DFT results

ordered Sc₀.₅In₀.₅N (P4/mmm, #123) | PBEsol (remark: doubtful) | ε_s 62.6
YCu (R-3m) | LDA | average DOS within approximately ±0.4 eV of the Fermi level 0.709 states/eV per atom
c-BAs, under biaxial strain of +2.4% in the (111) plane | PBE+D2 | hole effective mass (harmonic mean over directions) 0.250 m0 | ΔE vs. the undeformed cell 16.60 meV/atom | mean in-plane normal stress in the tension-positive convention 7.870 GPa
Sc2Ge (P63/mmc) | PBEsol | density 4.744 g cm⁻³ | ⟨d_NN⟩ 2.799 Å | lattice constant a 4.732 Å | lattice parameter c 5.867 Å | average of the 11 shortest interatomic distances from the Ge site 2.970 Å
CuBa₂O₂Br (R3̄m, #166) | PBEsol | atomic volume 25.3 Å3/atom [lab value: volume = 25.94 Å³/atom (diffraction)]
ordered Mg₀.₇₅Zn₀.₂₅O (I4/mmm, #139), +3.6% biaxial strain in (001), no Poisson relaxation | rigid-ion Morse (force field) | ΔE vs. the undeformed cell 26.56 meV/atom | mean in-plane normal stress in the tension-positive convention 11.20 GPa
ordered MoGe₀.₅Si₁.₅ (P4mm, #99) | PBEsol | density 7.071 g cm⁻³ | ⟨d_NN⟩ 2.594 Å | lattice constant a 3.216 Å | lattice parameter c 7.917 Å | average of the 10 shortest interatomic distances from the Mo site 2.627 Å
Na3Y2LuS6 (C2/m) | PBEsol | longitudinal sound speed in the polycrystalline material 4.889 km/s | v_t (polycrystal) 2.895 km/s | Θ_D (elastic) 341.9 K
bcc Ta | r2SCAN | average DOS within approximately ±0.2 eV of the Fermi level 1.251 states/eV per atom | ⟨v_F⟩ 6.190 10⁵ m/s | direction-averaged Drude plasma frequency 8.844 eV | ρ_0λ averaged over transport directions 4.331 10⁻¹⁶ Ω m² [lab value: plasma energy = 6.2 eV]
Ag (Fm-3m), +0.75% biaxial strain in the (001) plane | r2SCAN | average DOS within approximately ±0.2 eV of the Fermi level 0.259 states/eV per atom | ⟨v_F⟩ 14.71 10⁵ m/s | direction-averaged Drude plasma frequency 9.316 eV | unscreened plasma energy in the basal plane 9.318 eV | unscreened plasma frequency along c 9.314 eV | ρ_0λ averaged over transport directions 8.503 10⁻¹⁶ Ω m² [lab value: unstrained Ag (Fm-3m): plasma energy = 9.2 eV (optical constants), plasma energy = 9.2 eV (Drude plasma energy), plasma energy = 9.1 eV (Drude model parameter)]
Ni3Si (Pm-3m), +0.8% uniaxial strain along [111] | PBEsol (remark: without LO-TO splitting) | highest phonon wavenumber at q = 0 (without LO–TO splitting) 336 1/cm
Mg₄Ba₂SbAs₃ (Cm, #8) | PET-OMAD-S (machine-learned potential) | formation energy from the elements -0.89 eV per atom